Calculated properties

| Compound | Symmetry | Method | Bulk modulus [GPa] | measured |
|---|---|---|---|---|
| ZrTeS | P3m1 | r²SCAN+rVV10 | 32 | - |
| PdTeI2 | P-1 | r²SCAN+rVV10 | 21 | - |
| TmCo2Ga3 | P6/mmm | r2SCAN meta-GGA | 125 | - |
| Fe5Al6 | Immm | r²SCAN+rVV10 | 132 | - |
| zinc iodate (Zn(IO3)2) | P2_1 | r²SCAN+U | 37 | bulk modulus 21.6 GPa (powder, high-pressure X-ray diffraction) |
| Sc2Si | Pnma | r2SCAN meta-GGA | 85 | - |
| Ni3PtAl4 | P4/mmm | r2SCAN meta-GGA | 183 | - |
| ZnTiNb2O8 | C2/c | r²SCAN+rVV10 | 185 | - |
| Th5AsS4 | Immm | r2SCAN meta-GGA | 118 | - |
| TiNbAlC | P-3m1 | r2SCAN meta-GGA | 166 | TiNbAlC (alloy, P63/mmc): bulk modulus 183 GPa (synchrotron XRD in diamond anvil cell) |
| barium azide (Ba(N3)2) | P2_1/m | r²SCAN+rVV10 | 42 | bulk modulus 42 GPa |
| cesium hexachloroniobate(V) (CsNbCl6) | C2/c | r²SCAN+rVV10 | 15 | - |